First-principles data

Crystal; Symmetry; Case; experiment; Method; Result
rhombohedral ordered AlP0.5As0.5; R3m; under biaxial strain of -2.4% in the (11-20) plane; -; PBEsol; "a-axis lattice constant 3.888 Å; c 18.85 Å; crystallographic density Dx 3.163 g/cm3; mean NN distance 2.358 Å; min. As–1NN distance 2.400 Å; longest As–X distance (X = first-shell neighbor) 2.420 Å"
tetragonal MgCs2H2F2; I4/mmm; under uniaxial strain of -1.5% in the [001] direction; -; PBEsol; "a-axis lattice constant 4.219 Å; c 14.40 Å; crystallographic density Dx 4.278 g/cm3; mean NN distance 2.288 Å; min. Mg–1NN distance 1.941 Å; longest Mg–X distance (X = first-shell neighbor) 2.109 Å"
monoclinic Si2GeO6; C2; under uniaxial strain of -0.75% in the [100] direction; -; PBE; "a-axis lattice constant 8.745 Å; b-axis length 5.009 Å; c 5.584 Å; crystallographic density Dx 3.052 g/cm3; mean NN distance 1.645 Å"
Ta2TiC3; C2/m; -3% uniaxial strain along [100]; -; PBEsol; "a-axis lattice constant 13.16 Å; b-axis length 3.128 Å; c 6.238 Å; crystallographic density Dx 11.81 g/cm3; mean NN distance 2.127 Å; min. C–1NN distance 2.101 Å"
CdSnO2; P21/m; -; -; PBE+D3(BJ); "a-axis lattice constant 5.092 Å; b-axis length 3.518 Å; c 7.798 Å; crystallographic density Dx 6.353 g/cm3; mean NN distance 2.137 Å; cell angle beta (conventional cell) 100.0 °"
rhombohedral ordered Zr0.2Ti0.8N; R-3m; under uniaxial strain of +1% in the [0001] direction; -; PBEsol; "a-axis lattice constant 3.017 Å; c 37.46 Å; crystallographic density Dx 5.949 g/cm3; mean NN distance 2.128 Å; min. Ti–1NN distance 2.107 Å; longest Ti–X distance (X = first-shell neighbor) 2.127 Å"
orthorhombic ordered In0.75Al0.25P; Amm2; under uniaxial strain of +2% in the [010] direction; -; PBE; "a-axis lattice constant 4.128 Å; b-axis length 8.427 Å; c 11.56 Å; crystallographic density Dx 4.089 g/cm3; mean NN distance 2.489 Å; min. Al–1NN distance 2.428 Å"
SnBiSbTe4; -; sheet; -; PBEsol; "a-axis lattice constant 4.330 Å; b-axis length 7.518 Å; mean NN distance 3.035 Å; geometric thickness (center to center of the outermost atoms) 11.12 Å; min. Sb–1NN distance 2.948 Å; longest Sb–X distance (X = first-shell neighbor) 3.204 Å"
rhombohedral lithium tantalum niobium oxide Li2TaNbO6; R-3; under uniaxial strain of +3% in the [11-20] direction; -; PBEsol; "a-axis lattice constant 5.195 Å; c 13.59 Å; crystallographic density Dx 5.923 g/cm3; mean NN distance 1.986 Å; min. Nb–1NN distance 1.974 Å; longest Nb–X distance (X = first-shell neighbor) 1.997 Å"
orthorhombic germanium difluoride (GeF2); P212121; -; a = 4.682, b = 5.158, c = 8.312 Å (diffraction, on the paper's own axes), density 3.64 g/cm³ (orthorhombic, 298 K); rev-vdW-DF2; "a-axis lattice constant 4.576 Å; b-axis length 5.187 Å; c 7.954 Å; crystallographic density Dx 3.892 g/cm3; mean NN distance 1.908 Å"
trigonal ReMoS3Se; P3m1; -; -; PBE+D3(BJ); "a-axis lattice constant 3.135 Å; c 12.35 Å; crystallographic density Dx 7.223 g/cm3; mean NN distance 2.417 Å; min. Mo–1NN distance 2.398 Å; longest Mo–X distance (X = first-shell neighbor) 2.400 Å"
orthorhombic niobium tungsten oxide Nb3WO8; Cmmm; under biaxial strain of +2% in the (010) plane; -; r2SCAN; "a-axis lattice constant 7.126 Å; b-axis length 6.963 Å; c 5.812 Å; crystallographic density Dx 6.801 g/cm3; mean NN distance 2.018 Å; min. Nb–1NN distance 2.025 Å"
B2 NiAl; Pm-3m; at 8 GPa; "NiAl (B2, Pm-3m) at ambient pressure: a = 2.887 Å; NiAl (Pm-3m) at ambient pressure: density 5.86 g/cm³"; r2SCAN; "a-axis lattice constant 2.822 Å; crystallographic density Dx 6.328 g/cm3; mean NN distance 2.444 Å; min. Al–1NN distance 2.444 Å; longest Al–X distance (X = first-shell neighbor) 2.444 Å; relative change in volume ΔV/V0 -4.050 %"
α-nickel(II) sulfide; -; under biaxial strain of -1.2% in the (11-20) plane; "unstrained NiS (B8 (NiAs type), P63/mmc): a = 3.428, c = 5.34 Å; unstrained NiS (NiAs type, P63/mmc): density 5.5 g/cm³"; PBEsol; "a-axis lattice constant 3.389 Å; c 5.017 Å; crystallographic density Dx 5.958 g/cm3; mean NN distance 2.315 Å; min. S–1NN distance 2.315 Å; longest S–X distance (X = first-shell neighbor) 2.346 Å"
tetragonal BST50 (BaSrTi2O6); P4/mmm; under biaxial strain of +3.6% in the (110) plane; -; PBEsol; "a-axis lattice constant 5.618 Å; c 4.078 Å; crystallographic density Dx 5.385 g/cm3; mean NN distance 2.144 Å; min. Ba–1NN distance 2.809 Å; longest Ba–X distance (X = first-shell neighbor) 2.864 Å"
orthorhombic scandium cobalt germanide Sc3Co4Ge4; Immm; -; -; PBE; "a-axis lattice constant 3.869 Å; b-axis length 6.661 Å; c 12.84 Å"